LaYAs₂Te₂ (#26), 1 + 1 superlattice
functional: MS-PBEl
volume per atom: 27 A^3/atom

Nb₂Pd₃Pt₃ (#47), 1 + 1 superlattice
functional: r2SCAN+D3(BJ)
volume per atom: 15 A^3/atom

Mo₄Co₂CuNi (#25), 2 + 2 superlattice
functional: PBEsol
volume per atom: 13 A^3/atom

A15 V₃Si (#223)
functional: PET-OMAD-S (machine-learned potential)
volume per atom: 13 A^3/atom
experiment: volume 13.03 Å³/atom (diffraction)

Mg2SnGeO6 (C2/m), 1 + 1 superlattice
functional: PBEsol
volume per atom: 10 A^3/atom

Sr₂FeCuO₄ (#12), 2 + 2 superlattice
functional: PBEsol
remark: not the ground state
volume per atom: 15 A^3/atom

LaAg₂AlIn (#107), 1 + 1 superlattice
functional: TM
volume per atom: 22 A^3/atom

PdCd4Au2 (P-4m2)
functional: r2SCAN
volume per atom: 20 A^3/atom

HfW₂N (#129)
functional: MACE-MPA-0 (machine-learned potential)
volume per atom: 14 A^3/atom

Ni₄AlGaSi₂Ge₄ (#1), 2 + 2 superlattice
functional: PET-OMat-S (machine-learned potential)
volume per atom: 14 A^3/atom

Hf₃Zr₃FeSe₂ (#189), 1 + 1 superlattice
functional: MACE-MPA-0 (machine-learned potential)
volume per atom: 19 A^3/atom

Hf2Zr4Pt3Rh3 (Pmmn), 2 + 2 superlattice
functional: r2SCAN
volume per atom: 18 A^3/atom

CaMg₂Sb₂ (#139)
functional: SG4
volume per atom: 27 A^3/atom
experiment: CaMg2Sb2 (P-3m1): volume 28.51 Å³/atom (diffraction)

Ge₂AsP (#39), 2 + 2 superlattice
functional: LDA
volume per atom: 19 A^3/atom

EuZnGe (#194)
functional: PBEsol
volume per atom: 21 A^3/atom

In₃P₂As (#119)
functional: r2SCAN
volume per atom: 27 A^3/atom

Fe₆Al₂N (#123)
functional: MACE-MPA-0 (machine-learned potential)
volume per atom: 11 A^3/atom

Ta₂NbMo₃ (#166)
functional: PBEsol
volume per atom: 17 A^3/atom

Zn4Ga2MgAl (C2/m), 2 + 2 superlattice
functional: PBEsol
volume per atom: 16 A^3/atom

InBAl₄P₂Sb₄ (#25), 2 + 2 superlattice
functional: PBEsol
volume per atom: 25 A^3/atom

Nb₂Co (#140)
functional: PBEsol
volume per atom: 15 A^3/atom

Ga₂AlInPAs₃ (#6), 3 + 3 superlattice
functional: r2SCAN
volume per atom: 23 A^3/atom

CaMgGeSiN₄ (#82), 1 + 1 superlattice
functional: r2SCAN
volume per atom: 12 A^3/atom

Nb₂C (#164)
functional: PBEsol+D3(BJ)-ATM
volume per atom: 14 A^3/atom